First-principles data

Ta$_{2}$O$_{5}$ (space group Pbam, #55) by r2SCAN => total energy with respect to the C2/c structure 116.1 meV/atom
MnFeNi6 (space group P4/mmm), -1% biaxial strain in the (001) plane by MACE-MPA-0 (machine-learned potential) => strain-induced change in total energy 2.041 meV/atom, avg. in-plane stress (+ = tension) -2.956 GPa
CdCl$_{2}$ (space group Fm-3m, #225) by PET-OMAD-S+D3(BJ) (machine-learned potential) => total energy with respect to the R-3m structure 183.3 meV/atom
Li9P2N (space group R-3m), +3% biaxial strain in the (10-10) plane by PBEsol => calculated energy gap 0.93 eV
ordered PdSi$_{0.25}$Ge$_{0.75}$ (space group Pm, #6) by r2SCAN => D(E) averaged from about 0.2 eV below to about 0.2 eV above E$_{F}$ 0.230 states/eV per atom
ordered GaTe$_{0.5}$Se$_{0.5}$ (space group P-6m2, #187), P-6m2-ordered, unlike-pair fraction 5% by SCAN (remark: doubtful: it includes the strain energy of another functional's geometry) => E$_{f}$ -0.45 eV per atom
ordered CdS$_{0.75}$Se$_{0.25}$ (space group Pm, #6) by PET-OMat-S (machine-learned potential) => E$_{f}$ -0.64 eV per atom
Bi$_{2}$O$_{3}$ (space group Fd-3m, #227) by r2SCAN+D3(BJ) => a-axis lattice constant 11.19 Å, volumetric mass density 8.846 g/cm3, mean nearest-neighbour distance 2.117 Å; vs experiment: Bi2O3 (P21/c): density 9.33 g/cm³ (296.45 K)
ordered CdS$_{0.6}$Se$_{0.2}$Te$_{0.2}$ (space group R3m, #160) by PBEsol => volume per atom 27.2 Å^3/atom
Co$_{7}$Ge$_{2}$Si$_{2}$ (space group P3m1, #156) by optB88-vdW => magnetic moment per atom 0.13 μ_B/atom
MnS (space group I-4m2), -2.25% biaxial strain in the (001) plane, other dimensions held by PBE => maximum atom-resolved spin moment 3.928 μ_B, strain-induced change in total energy 8.561 meV/atom, avg. in-plane stress (+ = tension) -2.896 GPa; vs experiment: unstrained MnS (α, Fm-3m): ordered moment 5 μB (for Mn, 4.2 K)
TiAl3 (space group Pm-3m), on the lattice of HfAl3 by PBEsol => bulk modulus 79 GPa; vs experiment: unstrained TiAl3 (tI8, I4/mmm): bulk modulus 105.6 GPa (polycrystal, average of single-crystal constants)
Zn2SSe (space group P3m1), -0.8% biaxial strain in the (0001) plane by HSE06 => calculated minimum direct band gap 2.641 eV
MnN (space group P6$_{3}$mc, #186), +2% biaxial strain parallel to (0001), zero out-of-plane strain by PBEsol => mean nearest-neighbour distance 1.854 Å, minimum first-shell distance around Mn 1.854 Å, distance from Mn to its farthest first-shell neighbor 1.866 Å
hexagonal HgO, [1-100] axis strained uniaxially by -0.75% by HSE06@PBE => calculated energy gap 2.16 eV; vs experiment: unstrained HgO (Pnma): band gap 1.9 eV (powder)
Mg$_{2}$ZnSi$_{2}$ (space group P2/c, #13) by PBEsol => volume per atom 18.7 Å^3/atom
Co15In4Ge (space group P4/mmm) by PBE => a-axis lattice constant 3.779 Å, c-axis lattice parameter 17.96 Å
CsFeS$_{2}$ (space group Immm, #71), (001) biaxial strain, ε = -3% by SevenNet-0 (machine-learned potential) => volume per atom 28.7 Å^3/atom; vs experiment: unstrained CsFeS2 (Immm): volume 28.79 Å³/atom (diffraction)
rutile MnO$_{2}$, (001) biaxial strain, ε = +2.4% by PW91 => D(E$_{F}$) 0.265 states/eV per atom, maximum atom-resolved spin moment 2.378 μ_B; vs experiment: unstrained MnO2 (P42/mnm): ordered moment 2.34 μB (for Mn)
PdFe$_{5}$ (space group P-6m2, #187) by r2SCAN => D(E) averaged from about 0.2 eV below to about 0.2 eV above E$_{F}$ 0.972 states/eV per atom, spin polarisation of the electronic states near the Fermi level -71.23 %, maximum atom-resolved spin moment 2.846 μ_B
cubic ZnS by r2SCAN => calculated energy gap 2.50 eV; vs experiment: band gap 3.7 eV (zincblende, 300 K)
NbVO$_{5}$ (space group Cm, #8), (001) biaxial strain, ε = +1.6% by PBEsol (remark: without LO-TO splitting) => maximum zone-center phonon frequency (no LO-TO splitting) 937 cm^-1
YAl3O6 (space group C2/m), -0.75% biaxial strain in the (001) plane by PBE => a-axis lattice constant 10.70 Å, unit-cell edge length b 3.261 Å, c-axis lattice parameter 6.954 Å, volumetric mass density 3.818 g/cm3, mean nearest-neighbour distance 1.840 Å, minimum first-shell distance around Y 2.225 Å
LiBiCl4 (space group C2/m) by PBE+D3(BJ) => volume per atom 25.6 Å^3/atom